Calculated properties

TiRh2Pd (P4/mmm); WC; volume per atom 14.0 Å^3/atom
ScIn3O6 (Pmn2_1); evGW0@r2SCAN; calculated Eg 2.78 eV
Na2YInO4 (P2/m); r2SCAN+D3(BJ); calculated minimum direct band gap 3.369 eV
InSCl (P3m1); HSE06+D3; calculated minimum direct band gap 3.132 eV
kesterite-type Cu2ZnGeTe4; DFT-r2SCAN; volume per atom 27.2 Å^3/atom
RbCd2BO3Br2 (R32), in the unit cell of RbZn2BO3Br2; PBEsol0; calculated Eg 4.71 eV
rutile VO2 (P4_2/mnm), at 5 GPa; r2SCAN+SOC; net magnetization 0.33 μB/atom
MoB2 (P63/mmc); DFT-HSE06; B0 327 GPa [measured: MoB2 (R-3m): bulk modulus = 296 GPa (powder, synchrotron XRD in diamond anvil cell)]
Ti2AgAl3 (Cmmm), ε_biax = -0.75% in the (010) plane; DFT-r2SCAN; maximum distance from Ag to its first-shell neighbors 2.881 Å; (010) out-of-plane strain 0.566 %
ZrRh (Pnma), on the lattice of ZrAl; DFT-HSE06; calculated Eg 0.00 eV [measured: unstrained ZrRh (phase not stated): band gap = 0 eV (a metal, no gap)]
Co2Pt8ZnCd (I4/mmm), at 10 GPa; DFT-PBEsol; calculated Eg 0.00 eV
LaInS2 (R-3m); DFT-PBEsol; harmonic average of the effective mass of holes over crystal directions 0.358 mₑ; Voigt–Reuss–Hill shear modulus 20.47 GPa; modulus of elasticity (Hill average) 53.10 GPa; elastic modulus C11 73.63 GPa; elastic modulus C12 25.85 GPa